[GGA-PBE] Ti₂AlB₂ (P6̄m2, No. 187): volume = 12.1 Å³ per atom
[r2SCAN+U] CrF2 (P42/mnm): magnetic moment = 1.33 μB per atom
[r²SCAN] Cs₈Lu₃Al₅O₁₆ (P2₁, No. 4): density = 5.43 g/cm³, energy above competing phases = 25 meV/atom, cohesive energy = 5.34 eV/atom
[r²SCAN] LiYb₂Pb (Fm3̄m, No. 225): bulk modulus = 36 GPa
[the learned potential PET-MAD, at its own relaxed structure and not DFT's] PdBi (I4̄3m, No. 217): volume in a learned potential, at its own relaxed structure = 22.47 Å³ per atom, formation energy in a learned potential, at its own relaxed structures = -0.107 eV per atom, energy above rivals in a learned potential, at its own relaxed structures = 196 meV per atom; vs expt.: PdBi (P63/mmc): volume = 22.04 Å³/atom (diffraction)
[GGA-PBE] Re3Os4Pd (P-6m2): density = 20.37 g/cm³, energy above competing phases = 68 meV/atom, cohesive energy = 7.61 eV/atom, states at Fermi level = 0.60 per eV per atom
[r2SCAN+U] CoCl₂ (cobalt(II) chloride) (Fd3̄m, No. 227): magnetic moment = 1.00 μB per atom
[r2SCAN+rVV10] cubic cesium lead tribromide (Pm3̄m, No. 221): density = 4.73 g/cm³, energy above competing phases = 36 meV/atom, cohesive energy = 3.12 eV/atom; vs expt.: CsPbBr3 (orthorhombic, Pnma): density = 4.86 g/cm³
[r²SCAN] Li₈Bi₂PdO₁₀ (C2/m, No. 12): density = 5.68 g/cm³, energy above competing phases = -2 meV/atom, cohesive energy = 4.02 eV/atom
[PBEsol+U+V] RbFeSiO₄ (Pna2₁, No. 33), element: Fe: mean U by linear response = 6.33 eV, mean V to the ligands by linear response = 1.61 eV, d share of the valence-band top by PBEsol+U+V = 6 %
[r²SCAN] Nb₄Ir₄Ga₄Al (P4̄3m, No. 215): formation energy = -0.59 eV per atom
[r²SCAN] RbKO (R3̄m, No. 166): magnetic moment = 0.00 μB per atom
[GGA-PBE] Rb₂LiAlF₆ (Fm3̄m, No. 225): density = 3.80 g/cm³, energy above competing phases = 17 meV/atom, cohesive energy = 4.51 eV/atom
[r2SCANh] LiBaSb (P6₃/mmc, No. 194): calculated band gap = 1.50 eV
[r2SCAN+rVV10] Ta₂NSe₂ (P3̄m1, No. 164): magnetic moment = 0.00 μB per atom
[r2SCAN+rVV10] MnPdP (P4/nmm, No. 129): density = 8.08 g/cm³, energy above competing phases = 46 meV/atom, cohesive energy = 4.34 eV/atom, states at Fermi level = 0.32 per eV per atom
[r²SCAN] LuZnSn (P6₃/mmc, No. 194): shear modulus = 47 GPa, Young's modulus = 116 GPa
[HSE] ZnMn₂O₃ (P4̄m2, No. 115): calculated least direct gap = 1.90 eV, density = 4.86 g/cm³
[HSEsol] K₃TaS₄ (I4̄3m, No. 217): magnetic moment = 0.00 μB per atom
[r2SCANh] Na₂PdS₂ (Cmc2₁, No. 36): calculated least direct gap = 2.41 eV, density = 3.62 g/cm³, energy above competing phases = -31 meV/atom
[r2SCAN+rVV10] NiAuO2 (P63/mmc): density = 10.61 g/cm³, cohesive energy = 4.42 eV/atom, states at Fermi level = 0.38 per eV per atom
[r2SCAN+U] UO₂ (urania) (Cmc2₁, No. 36): density = 10.81 g/cm³; vs expt.: UO2 (uraninite, Fm-3m): density = 10.9 g/cm³
[GGA-PBE] LuRuB2 (Pnma): formation energy = -0.64 eV per atom
[r2SCAN+rVV10] Nb2SnC MAX phase (P63/mmc): density = 8.32 g/cm³, energy above competing phases = -36 meV/atom, cohesive energy = 6.70 eV/atom, states at Fermi level = 0.40 per eV per atom; vs expt.: density = 8.4 g/cm³ (theoretical density from lattice parameters)
[r2SCAN+rVV10] MnSeO₃ (manganese selenite) (Pnma, No. 62): magnetic moment = 0.00 μB per atom
[r²SCAN] Cu₃Au₂O₆ (C2, No. 5): largest atomic moment = 0.53 μB, magnetisation = 0.00 T
[r2SCAN+U] norsethite-type barium manganese carbonate (R3̄m, No. 166): magnetic moment = 0.00 μB per atom
[r²SCAN] CrUS₃ (Pnma, No. 62): magnetic moment = 1.20 μB per atom
[GGA-PBE] La₆YPd₃ (P6₃mc, No. 186): formation energy = -0.52 eV per atom
[r2SCAN+U] LiTiVO4 (C2/m): formation energy = -2.78 eV per atom
[HSE] SrCaAg₂P₂ (P3̄m1, No. 164): calculated band gap = 0.87 eV
[r2SCAN+U] Tl₂NiMnO₆ (R3̄, No. 148): formation energy = -1.22 eV per atom